{"formula": "Co₂InY₆", "sg": "No. 71", "xc": "r2SCAN+rVV10", "calculated bandgap [eV]": 0.0}
{"formula": "Ni₅Ta₂", "sg": "No. 72", "case": "(100) surface plane", "xc": "r2SCAN", "remark": "on (100), C next to Ta, H to Ni and Ta", "dissociative adsorption barrier of gas-phase CH₄ (r2SCAN) [eV]": 0.505, "Ea(CH₄* dissociation, r2SCAN) [eV]": 0.60, "energy of the CH₄ dissociation transition state with the r2SCAN functional [eV]": 0.51}
{"formula": "DyInPt₂", "sg": "No. 194", "case": "(101̄2) surface plane", "xc": "r2SCAN", "E_surf [J/m^2]": 1.3}
{"formula": "magnesium orthogermanate", "sg": "No. 227", "case": "Ni interstitial", "xc": "r2SCAN, against HSE06's band edges", "donor energy level below the bottom of the conduction band [eV]": 2.19, "acceptor charge transition level referenced to the VBM [eV]": 4.81, "energy separation between the deepest defect level and the nearest band edge [eV]": 2.19}
{"formula": "MgCu3", "sg": "Pmmn", "case": "(100) surface", "xc": "r2SCAN", "work function Φ [eV]": 4.3}
{"formula": "CaGa₃Mg", "sg": "No. 119", "case": "(103) surface plane", "xc": "r2SCAN", "E_surf [J/m^2]": 0.9}
{"formula": "Gd₃O₁₂Y₅", "sg": "No. 148", "xc": "r2SCAN", "remark": "the magnetic order is undecided", "net magnetization [Bohr magnetons per atom]": 0.0}
{"formula": "Ge₃Sc₅", "sg": "No. 193", "case": "(101̄0) surface plane", "xc": "r2SCAN", "remark": "on the Sc side of (10−10), nearest to Sc", "r2SCAN dissociative adsorption energy of CH₄ (adjacent fragments) [eV]": -1.70}
{"formula": "Sr3MgTiO6", "sg": "R-3c", "case": "no spin", "xc": "r2SCAN", "atomic volume [Å^3/atom]": 14}
{"formula": "AsBiSnZn", "sg": "No. 160", "case": "face: (0 0 1)", "xc": "RPBE", "remark": "on (0001)", "RPBE potential of zero charge U_PZC [V]": -0.57, "electrochemical double layer capacitance per unit area at the RPBE level [μF/cm²]": 14.7}
{"formula": "pyroxene-type BiGaO₃", "xc": "an optimally tuned hybrid with spin-orbit coupling", "calculated bandgap [eV]": 3.4}
{"formula": "BiPd₂Te", "sg": "No. 187", "case": "(101̄1) surface plane", "xc": "r2SCAN+rVV10", "E_surf [J/m^2]": 0.9}
{"formula": "Ga₂Sc", "sg": "No. 65", "xc": "r2SCAN", "atomic volume [Å^3/atom]": 18, "experimental value": "Ga2Sc (Imma): volume = 18.06 Å³/atom (diffraction)"}
{"formula": "Hf₄IrRh₅", "sg": "No. 12", "xc": "r2SCAN", "formation energy [eV per atom]": -1.0}
{"formula": "Ga2GeTe", "sg": "I-42d", "xc": "HSE06", "calculated direct band gap [eV]": 0.96, "calculated band gap in the presence of spin-orbit coupling [eV]": 0.77, "ρ [g/cm3]": 5.27, "decomposition energy (negative if stable) [meV atom⁻¹]": -18}
{"formula": "Ba15CaHf4Ti12O48", "sg": "R3m", "xc": "HSE06", "calculated band gap in the presence of spin-orbit coupling [eV]": 4.29, "ρ [g/cm3]": 6.50, "decomposition energy (negative if stable) [meV atom⁻¹]": 8}
{"formula": "Ba₂Cu₂HfS₅", "sg": "No. 12", "xc": "r2SCAN", "atomic volume [Å^3/atom]": 22}
{"formula": "indium gallium zinc oxide", "sg": "No. 10", "case": "(311̄) surface plane, slab: large", "xc": "the study of adsorption in HSE06+D4 (starting from r2SCAN's structures)", "HSE06-D4 adsorption energy of CO [eV]": -1.53}
{"formula": "Cu₄La₃Si₄", "sg": "No. 71", "case": "(112) surface plane", "xc": "r2SCAN", "E_surf [J/m^2]": 1.2}
{"formula": "K2TeO4", "sg": "I4/mmm", "case": "ion: O, by: vacancy, directions: 1", "xc": "a search for hops corrected in HSE06 (with a learned potential, which alone relaxed some or all structures)", "remark": "here with no correction for the supercell's size", "O vacancy migration barrier along the lowest-energy path (HSE06) [eV]": 0.15}
{"formula": "V3C2", "sg": "Cmcm", "xc": "r2SCAN+rVV10", "net magnetization [Bohr magnetons per atom]": 0.0}
{"formula": "InSbSe", "sg": "No. 62", "xc": "r2SCAN", "bulk modulus K [GPa]": 24}
{"formula": "α-lead dioxide", "sg": "No. 60", "case": "P interstitial", "xc": "r2SCAN", "remark": "with the framework broken", "binding energy of an extra phosphorus atom to the host lattice [eV]": 5.21}
{"formula": "AlGe₂La₂", "sg": "No. 15", "case": "(201̄) surface plane", "xc": "r2SCAN+rVV10", "work function Φ [eV]": 3.2}
{"formula": "LaNiO3", "sg": "R-3c", "xc": "r2SCAN", "max. atomic moment [Bohr magnetons]": 0.98, "spontaneous magnetization [T]": 0.21, "unsigned degree of spin polarisation at EF [%]": 100, "energetic preference for ferromagnetism over the lowest-lying alternative ordering [meV per magnetic atom]": 12}
{"formula": "AsCdPSi", "sg": "No. 9", "xc": "r2SCAN+D4", "net magnetization [Bohr magnetons per atom]": 0.0}
{"formula": "Fe5Ge", "sg": "C2/m", "xc": "r2SCAN", "bulk modulus K [GPa]": 171}
{"formula": "CuFeO₃", "sg": "No. 148", "xc": "r2SCAN+U+rVV10", "calculated bandgap [eV]": 0.8}
{"formula": "K3SiO3(NH2)", "sg": "P-1", "xc": "HSE06", "calculated bandgap [eV]": 5.3}
{"formula": "AgBO2", "sg": "Cc", "xc": "HSE06", "calculated direct band gap [eV]": 2.83}
{"formula": "boron nitride", "sg": "No. 42", "xc": "r2SCAN+D4", "ε(0)": 5, "experimental value": "BN (cubic): static permittivity = 7.1 (polycrystal, 298 K, hot-pressed compact of crystallites, infrared reflectivity oscillator analysis)"}
{"formula": "CdIn₄P₄S", "sg": "No. 160", "xc": "r2SCAN+rVV10", "formation energy [eV per atom]": -0.4}